Simulation summary

At the PBEsol level, VNbCB (R3m) shows an average volume per atom of 10 A^3/atom.
At the Vashishta (force field) level, 2H-SiC (P63mc) (at 3 GPa) shows a lowest optical phonon frequency at Γ (imaginary shown as negative) of 262.6 cm⁻¹.
At the PBE level, hexagonal close-packed magnesium shows a ρ × λ parallel to the c axis of 8.606 10⁻¹⁶ Ω m².
At the WC level, rock-salt barium telluride shows a computed minimum vertical band gap of 1.819 eV.
According to HSEsol, Sc2InN3 (P-3m1) has a computed minimum vertical band gap of 3.292 eV.
According to r2SCAN, α-tantalum has an average DOS within approximately ±0.4 eV of the Fermi level of 1.236 states/eV per atom, a ħω_p (directional average) of 8.829 eV and a ρ × λ (directional average) of 4.344 10⁻¹⁶ Ω m². Experimentally, Ta (Im-3m) has a plasma energy of 7.2 eV (295 K, Drude fit).
According to PBEsol, AgInTe2 (I-42d) has a formation enthalpy of -0.2 eV/atom. Measurements on AgInTe2 (I-42d) find a formation enthalpy of -123 kJ/mol.
At the vdW-DF2 level, NaTl-type GaLi (-1% biaxial strain in the (001) plane) shows an average volume per atom of 17 A^3/atom. Experimentally, unstrained GaLi (Fd-3m) has a volume of 14.54 Å³/atom (diffraction).
According to PBEsol, Ba2NBr (No. 12) has an average volume per atom of 28 A^3/atom.
At the PBEsol level, GaB3P4 (No. 215) shows an isotropic aggregate VP of 9.120 km s⁻¹, a S-wave velocity of the polycrystalline material of 5.687 km s⁻¹ and a Debye temperature from elastic constants of 783.5 K.
According to r2SCAN, AlBaSi (No. 187) (on the lattice of BaAlGe) has an incompressibility of 47 GPa.
According to PBEsol, gallium arsenide (-3% biaxial strain in the (001) plane) has a computed minimum vertical band gap of 0.523 eV. When unstrained GaAs (F-43m) is measured, the band gap is 1.42 eV (300 K, bulk).
At the PBEsol level, barium sulfide (No. 225) (on the lattice of SrS) shows a mean NN distance of 2.984 Å and a mean bond length between the Ba site and its 6 nearest neighbours of 2.984 Å.
According to PBE, rock-salt strontium selenide (No. 225) (-2.4% uniaxial strain along [110]) has a computed Eg of 2.0 eV. In experiments on unstrained SrSe (NaCl type, Fm-3m), the optical gap is 3.73 eV (300 K, absorption edge).
According to PBEsol, ScInAlN3 (P3m1) (+3% uniaxial strain along [0001], other dimensions held) has a lowest optical phonon frequency at Γ (imaginary shown as negative) of 115.8 cm⁻¹.
At the AM05 level, rock-salt scandium antimonide shows a computed Eg of 0.0 eV.
At the PET-OMat-S (machine-learned potential) level, Al2W3HfC2 (No. 156) shows a polycrystalline shear modulus in the Voigt-Reuss-Hill approximation of 99.57 GPa, a polycrystalline Young's modulus (Hill) of 253.9 GPa, a C11 of 306.9 GPa, a C12 of 106.4 GPa, a C13 of 145.7 GPa and a C33 of 283.6 GPa.
At the PBE level, AlNaSi (No. 129) (-1% biaxial strain in the (001) plane) shows an average DOS within approximately ±0.2 eV of the Fermi level of 0.144 states/eV per atom.
According to PBEsol, zinc-blende lithium iodide has a computed minimum vertical band gap of 4.323 eV. Experiment gives LiI (NaCl structure, Fm-3m) a band gap of 6.1 eV.
At the GFN1-xTB (tight binding) level, B1 silver bromide shows an average volume per atom of 25 A^3/atom. As measured, it has a volume of 24.07 Å³/atom (diffraction).
At the PBEsol level, SnO2 (I-42d) shows a lowest optical phonon frequency at Γ (imaginary shown as negative) of 109.6 cm⁻¹.
According to PBEsol, Ga2Y (No. 191) (remark: without LO-TO splitting) has a top zone-centre optical mode of 275 cm⁻¹.
According to PBEsol, TaN (P-62m) (at 9 GPa) has a relative volume change of -2.560 %.
According to PET-MAD-S 1.6 (machine-learned potential), rock-salt scandium monosulfide (+1.6% uniaxial strain along [001]) has an average volume per atom of 18 A^3/atom. Experimentally, unstrained ScS (Fm-3m) has a volume of 17.23 Å³/atom (diffraction).